Crystal & Symmetry & System & Theory & Remark & Result & observed \\
\hline
AuCuO & Cmme, No. 67 & - & DFT-PBE & - & V/N 15.9 Å3/atom & - \\
TiSSe & - & atomically thin sheet & DFT (r2SCAN) & - & vacuum work function 5.48 eV & - \\
CrVO3 & R32, No. 155 & (0001) plane strained biaxially by +2%, remaining dimensions unchanged & PBE+U & - & magnetization M 0.00 Bohr magnetons per atom & - \\
MnCoPtNi & Pmmm, No. 47 & - & DFT (LDA) & doubtful & formation energy -0.08 eV atom⁻¹ & - \\
Ca3BN2Br3 & R32, No. 155 & ε_biax = +3% in the (0001) plane & DFT-PBEsol & - & directional harmonic mean hole mass ⟨1/mh*⟩⁻¹ 3.230 m_e; ΔE vs. the undeformed cell 5.885 meV atom⁻¹; ⟨σ∥⟩ (tension positive) 1.316 GPa & - \\
Pd5CaSe & P4/mmm, No. 123 & - & r2SCAN+rVV10 & - & V/N 16.8 Å3/atom & - \\
ordered Zr0.25Ti0.75Si & Pm, No. 6 & ε_[010] = -3%, uniaxial & DFT-PBE & - & V/N 15.5 Å3/atom & - \\
ordered Ba0.5Sr0.5O & R-3m, No. 166 & ε_biax = -3.6% in the (11-20) plane & DFT-PBEsol & - & ⟨σ∥⟩ (tension positive) -6.312 GPa & - \\
GeTiCSn & Pmm2, No. 25 & ε_biax = -1% in the (001) plane & DFT-PBE & - & mean density of states in a window of roughly ±0.2 eV centred on EF 0.594 states/eV per atom; ΔE vs. the undeformed cell 1.094 meV atom⁻¹; ⟨σ∥⟩ (tension positive) -0.929 GPa & - \\
fluorite CdF2 & - & ε_biax = -3.6% in the (001) plane & DFT-PBE & - & computed Eg (direct) 3.448 eV & unstrained CdF2 (Fm-3m): smallest direct gap = 8.7 eV \\
Ge2FeVO6 & C2/c, No. 15 & - & PBE+U & - & largest atomic spin magnetic moment 3.740 μB & - \\
ordered ZnS0.5Se0.5 & P3m1, No. 156 & ε_biax = +1.5% in the (0001) plane & MACE-MPA-0 (machine-learned potential) & - & V/N 22.5 Å3/atom & - \\
GeCO4 & Cc, No. 9 & same cell size and shape as SiCO4 & DFT-PBEsol & - & average nearest-neighbor distance 1.443 Å & - \\
Zn3GeO4 & R3m, No. 160 & - & rev-vdW-DF2 & - & a-axis lattice constant 3.369 Å; c-axis length 30.70 Å; mass density 5.494 g/cm³; average nearest-neighbor distance 1.994 Å; minimum distance from O to its nearest neighbors 1.972 Å; longest O–X distance (X = first-shell neighbor) 2.040 Å & - \\
NaAl2As2 & R-3m, No. 166 & - & DFT (LDA) & - & mean density of states in a window of roughly ±0.2 eV centred on EF 0.194 states/eV per atom & - \\
BaTe2 & I4/mcm, No. 140 & ε_biax = -1% in the (001) plane & DFT-PBEsol & - & ΔE vs. the undeformed cell 1.527 meV atom⁻¹; ⟨σ∥⟩ (tension positive) -0.641 GPa & - \\
NaInS2 & R-3m, No. 166 & ε_biax = +1% in the (0001) plane & PET-MAD-S 1.6 (machine-learned potential) & - & ΔE vs. the undeformed cell 1.682 meV atom⁻¹; ⟨σ∥⟩ (tension positive) 1.266 GPa & - \\
TiN & - & - & DFT-PBE & - & V/N 9.6 Å3/atom & volume = 9.49 Å³/atom (diffraction) \\
AuSn3 & P4/mmm & - & DFT-PBE & - & V/N 27.4 Å3/atom & - \\
Cd2ZnSSe2 & Cm, No. 8 & ε_biax = -1% in the (100) plane & DFT-PBEsol & - & V/N 24.8 Å3/atom & - \\
Cd2HgS2Se & P3m1, No. 156 & ε_biax = -0.8% in the (0001) plane & PBE+D3(BJ) & - & ΔE vs. the undeformed cell 0.833 meV atom⁻¹; ⟨σ∥⟩ (tension positive) -0.630 GPa & - \\
PtCo3Ge2Si2 & Amm2, No. 38 & - & DFT-PBEsol & - & mean density of states in a window of roughly ±0.2 eV centred on EF 0.651 states/eV per atom; spin polarization near the Fermi level -44.16 %; largest atomic spin magnetic moment 0.492 μB & - \\
CuGa5Se8 & P-42m, No. 111 & ε_[110] = -3.6%, uniaxial & DFT-PBEsol & - & computed bandgap 0.31 eV & - \\
Ca2CuO3 & Immm, No. 71 & - & DFT-PBE & - & V/N 13.0 Å3/atom & volume = 12.56 Å³/atom (diffraction) \\
layered LiNbO2 & - & ε_biax = +1% in the (11-20) plane & DFT-PBE & - & computed Eg (direct) 1.577 eV & - \\
In2AlP3 & I-4m2, No. 119 & same cell size and shape as In2AlAs3 & PET-OMat-S (machine-learned potential) & - & elastic stiffness coefficient c44 40.71 GPa; polycrystalline Poisson's ratio ν (Hill average) 0.149; polycrystalline longitudinal sound velocity 4.775 km s⁻¹; transverse elastic wave velocity in the polycrystal 3.066 km s⁻¹; Debye temperature (elastic) 332.5 K & - \\
MgHgZn4S6 & R3m, No. 160 & - & DFT (LDA) & - & directional harmonic mean hole mass ⟨1/mh*⟩⁻¹ 0.487 m_e & - \\
BaSrHf2O6 & P4/mmm, No. 123 & - & DFT-PBE & - & isotropic shear modulus μ (Hill approximation) 96.83 GPa; Young's modulus (Voigt–Reuss–Hill average) 240.9 GPa; polycrystalline Poisson's ratio ν (Hill average) 0.244; polycrystalline longitudinal sound velocity 6.088 km s⁻¹; transverse elastic wave velocity in the polycrystal 3.542 km s⁻¹ & - \\
ErGa2 & P6/mmm, No. 191 & - & DFT-PBEsol & - & mass density 8.735 g/cm³; average nearest-neighbor distance 2.705 Å; a-axis lattice constant 4.362 Å; c-axis length 3.538 Å; average Er-site bond length (12 nearest neighbors) 3.078 Å & a = 4.18, c = 4.016 Å (diffraction) \\
MnO & R-3m & -0.5% biaxial strain in the (0001) plane & DFT (r2SCAN) & - & magnetization M 0.00 Bohr magnetons per atom & - \\
WMo2N3 & C2/m, No. 12 & - & DFT-PBEsol & - & wavenumber of the lowest-lying optical phonon at the Brillouin zone centre (negative if imaginary) 109.7 cm⁻¹ & - \\
Si2CO6 & C2 & - & DFT-PBEsol & - & V/N 10.4 Å3/atom & - \\